Simulation summary

Crystal, Space group, System, Functional, Remark, V/N [Å^3/atom], expt.
PbSnSeTe, P4/mmm, -, DFT-r2SCAN, -, 31.0, -
Ge2CSe6, C222, at 1.5 GPa, DFT-PBE, -, 29.6, -
tetragonal ordered AgIn0.5Ga0.5S2, "I-4, No. 82", under 4 GPa, DFT-PBE, -, 22.3, -
monoclinic ordered WGe0.5Si1.5, "C2/m, No. 12", uniaxial [100] strain of +1.5%, DFT-PBEsol, -, 13.9, -
trigonal ordered In0.5Al0.5Sb, "P3m1, No. 156", uniaxial [11-20] strain of +1.5%, DFT-PBEsol, -, 32.1, -
rhombohedral CdPbSSe, "R3m, No. 160", (11-20) plane strained biaxially by +0.5%, PET-OMAD-S (machine-learned potential), -, 24.0, -
trigonal TiO2, "P3_121, No. 152", (0001) plane strained biaxially by +2.4%, GFN1-xTB (tight binding), -, 17.3, "unstrained TiO2 (P42/mnm): volume 10.39 Å³/atom (300 K, diffraction)"
monoclinic Fe2CoNi, "Cm, No. 8", under 10 GPa, SevenNet-0 (machine-learned potential), -, 10.3, -
TaTi2VSi4, Pmmm, -2.4% biaxial strain in the (001) plane, DFT-PBE, -, 14.2, -
Nb3TiO8, C222, -, WC, -, 11.6, -
Pb3GeSn2, Imm2, +3% biaxial strain in the (010) plane, DFT-r2SCAN, -, 37.8, -
orthorhombic GaAlNP, "Pmm2, No. 25", uniaxial [100] strain of +0.5%, MACE-MPA-0 (machine-learned potential), -, 15.4, -
Ta4NbC5, R-3m, -0.5% biaxial strain in the (0001) plane, DFT-PBE, -, 11.2, -
trigonal Sc2InN3, "P-3m1, No. 164", -, PW91, -, 12.1, -
antiperovskite ErRh3C, -, -, SevenNet-l3i5 (machine-learned potential), -, 14.5, -
PbCdTe2, R-3m, +2.4% uniaxial strain along [0001], DFT-r2SCAN, -, 31.6, -
Pd2InSb, Pmma, +1% biaxial strain in the (010) plane, DFT-PBE, -, 21.0, -
Ti, Im-3m, -, revTPSS, -, 16.6, "volume 17.68 Å³/atom (298 K, diffraction)"
orthorhombic Ru3Ir, "Imm2, No. 44", (100) plane strained biaxially by -1.6%, DFT-PBE, -, 13.6, -
monoclinic ordered Cd0.8Hg0.2S, "Cm, No. 8", -, MACE-MPA-0+D3(BJ) (machine-learned potential), -, 25.5, -
hexagonal HfTa5N6, "P-6m2, No. 187", -, DFT-PBEsol, -, 10.6, -
V2WMoS8, Pmm2, -, PBE+D3(BJ), -, 16.9, -
hexagonal TlScS2, "P6_3/mmc, No. 194", (0001) plane strained biaxially by +1%, DFT (LDA), -, 21.8, -
hexagonal La2O3, "P-3m1, No. 164", (0001) plane strained biaxially by +0.75%, PET-OMAD-S (machine-learned potential), doubtful: it relaxed to a cell whose proportions differ from the given one's by over 8%, 16.0, unstrained La2O3 (Ia-3): volume 18.62 Å³/atom (diffraction)